Within rev-vdW-DF2, In3P2As in I-4m2 is found to have an atomic volume of 27.4 Å³/atom.
Within rigid-ion Morse (force field), Zn₂MgO₃ in P3m1 (12 GPa) is found to have an atomic volume of 11.0 Å³/atom.
Within PBE, ScGa2BP4 in Pm (at 4 GPa) is found to have an atomic volume of 18.6 Å³/atom.
Within LDA, beta-MoB in Cmcm is found to have an atomic volume of 10.0 Å³/atom. Experimentally, MoB (I41/amd) has a volume of 10.23 Å³/atom (diffraction).
TaNbN2 in Imm2 was studied in PET-MAD-S 1.6 (machine-learned potential), where its atomic volume equals 10.9 Å³/atom.
Within MACE-MPA-0 (machine-learned potential), Ru₂AgCo in P6/mmm is found to have an atomic volume of 17.0 Å³/atom.
Within PBEsol, WHf₄C₅ in R3̄m (+0.8% strain applied along the [0001] axis) is found to have an atomic volume of 11.8 Å³/atom.
Within PBEsol, PdSi in P2₁3 is found to have an atomic volume of 14.1 Å³/atom. When PdSi (Pnma) is measured, the volume is 14.65 Å³/atom (diffraction).
FeMoB₂ in Pmc2₁ ((100) biaxial strain, ε = +2%) was studied in PBEsol, where its atomic volume equals 9.4 Å³/atom.
Within PET-OMat-S (machine-learned potential), Ge₂SeTe in P3m1 is found to have an atomic volume of 26.1 Å³/atom.
Within GFN1-xTB (tight binding), CuPt-type AlInP₂ (+1.5% strain applied along the [112̄0] axis) is found to have an atomic volume of 23.9 Å³/atom.
Within PBE+D3, InBNP in P3m1 is found to have an atomic volume of 14.0 Å³/atom.
Within SevenNet-l3i5 (machine-learned potential), hcp Zn ((112̄0) biaxial strain, ε = +2.25%) is found to have an atomic volume of 15.9 Å³/atom. Experimentally, unstrained Zn (P63/mmc) has a volume of 15.21 Å³/atom (diffraction).
Hg₂Cd₃Te₅ in R3m was studied in MACE-MPA-0 (machine-learned potential), where its atomic volume equals 36.9 Å³/atom.
V₂Ti₂CN in C2/m ((001) biaxial strain, ε = +0.5%) was studied in GFN1-xTB (tight binding), where its atomic volume equals 11.1 Å³/atom.
Ta₂YLaO₈ in C2 ((100) biaxial strain, ε = -1.6%) was studied in SevenNet-l3i5 (machine-learned potential), where its atomic volume equals 13.1 Å³/atom.
Te₂V₂O₉ in Fdd2 ((001) biaxial strain, ε = -1%) was studied in PBE, where its atomic volume equals 13.9 Å³/atom. Experiment gives unstrained Te2V2O9 (Fdd2) a volume of 13.21 Å³/atom (diffraction).
In₂GaSb₂Bi in Imm2 was studied in PBEsol, where its atomic volume equals 33.7 Å³/atom.
ZrAl₂SrO₆ in I4̄2m was studied in r2SCAN, where its atomic volume equals 10.1 Å³/atom.
TiSnBa₂O₆ in P4/mmm ((001) biaxial strain, ε = +1.5%) was studied in PET-OMat-S (machine-learned potential), where its atomic volume equals 14.2 Å³/atom.
Zr₃N₂O₃ in Cmcm ((001) biaxial strain, ε = +1.2%) was studied in PBE, where its atomic volume equals 14.8 Å³/atom.
Hf₂CaBaO₆ in P4/mmm (10 GPa) was studied in PBEsol, where its atomic volume equals 13.1 Å³/atom.
GaAlNAs in P3m1 was studied in PBEsol, where its atomic volume equals 16.5 Å³/atom.
HfZr3O8 in P-4m2 (-3% biaxial strain in the (001) plane) was studied in MACE-MPA-0+D3(BJ) (machine-learned potential), where its atomic volume equals 10.9 Å³/atom.
MoWTa in Fmm2 ((001) biaxial strain, ε = -0.8%) was studied in LDA, where its atomic volume equals 15.7 Å³/atom.
ScBi2FeO6 in R3 (+0.75% biaxial strain in the (0001) plane) was studied in PET-OMat-S (machine-learned potential) (remark: not the ground state), where its atomic volume equals 13.6 Å³/atom.
NbP in I4₁md ((001) biaxial strain, ε = +1.5%) was studied in PBE, where its atomic volume equals 16.3 Å³/atom.
Within r2SCAN, V₃IrO₈ in C2/m is found to have an atomic volume of 10.0 Å³/atom.
La4InSnSi4 in P4/m was studied in PBE, where its atomic volume equals 25.6 Å³/atom.
B1 SiC was studied in PET-OMat-S (machine-learned potential), where its atomic volume equals 8.4 Å³/atom. When SiC (R3m) is measured, the volume is 10.36 Å³/atom (diffraction).
Within CHGNet 0.3.0 (machine-learned potential), filled skutterudite Os₄EuSb₁₂ (+3% strain applied along the [111] axis) is found to have an atomic volume of 24.7 Å³/atom.
D022 VNi3 in I4/mmm (+0.5% uniaxial strain along [001]) was studied in PET-OMat-S (machine-learned potential), where its atomic volume equals 11.2 Å³/atom. Measurements on unstrained VNi3 (I4/mmm) find a volume of 11.14 Å³/atom (diffraction).